Computed values

[hybrid DFT (HSE06)] stannite-type copper zinc germanium selenide, +5.4% shear strain between [001] and [100]: computed E_gap = 0.85 eV [experimental value: unstrained Cu2ZnGeSe4 (tetragonal): band gap = 1.63 eV]
[DFT (PBEsol)] NiAlAs in F-43m, on the lattice of NiAlP: magnetization M = 0.00 μB per atom
[DFT (PBEsol)] Ba2PbSrO4 in P4/mmm: ΔH_f = -2.25 eV/atom
[optB88-vdW] CaLaCd2 in Fm-3m: ΔH_f = -0.43 eV/atom
[DFT (r2SCAN)] ordered CaS0.2Se0.8 in Immm (remark: without LO-TO splitting): highest Γ-point phonon frequency = 269 1/cm
[DFT (PBEsol)] AgZnInSe3 in Cm (remark: doubtful: it relaxed to a cell whose proportions differ from the given one's by over 8%): mean atomic volume = 25.6 A^3/atom
[PBE0] indium monotelluride in R-3m: computed E_gap = 1.41 eV [experimental value: InTe (I4/mcm): band gap = 0.22 eV (polycrystal, optical absorption)]
[DFT (PBEsol)] TiAg2 in P6/mmm: N(E) within ~0.2 eV of E_F = 0.826 states/eV per atom, Fermi velocity averaged over the Fermi surface = 3.886 10⁵ m/s, polycrystalline shear modulus in the Voigt-Reuss-Hill approximation = 42.96 GPa, VRH Young's modulus = 116.1 GPa, elastic modulus C11 = 215.3 GPa, elastic modulus C12 = 119.0 GPa